Calculated properties

PBEsol run on ReSb4 (P-1) finished: lattice constant a = 6.340 Å, lattice constant b = 7.052 Å, lattice constant c = 7.099 Å, density = 8.590 g/cm³, mean distance to the nearest neighbour = 2.647 Å, mean distance from Re to its 6 nearest neighbours = 2.662 Å
PBEsol run on MgZnO2 (Cm), In substituting for Zn (site 2 of 3), 1 in 9 finished: lattice constant a = 10.79 Å, lattice constant b = 3.263 Å, lattice constant c = 9.147 Å, mean distance from the doped site to its 4 nearest neighbours = 2.106 Å, change in volume per atom = 2.434 %
PBEsol run on intermetallic Li2Pt (P6/mmm) finished: lattice constant a = 4.138 Å, lattice constant c = 2.647 Å, density = 8.842 g/cm³, mean distance to the nearest neighbour = 2.475 Å, shortest distance between two atoms = 2.389 Å; vs observed: a = 4.186, c = 2.661 Å (diffraction)
r2SCAN run on ordered InP0.4As0.2Sb0.4 (Cm) finished: lattice constant a = 22.77 Å, lattice constant b = 4.386 Å, lattice constant c = 6.203 Å, density = 5.318 g/cm³, mean distance to the nearest neighbour = 2.629 Å, β of the conventional cell = 105.8 °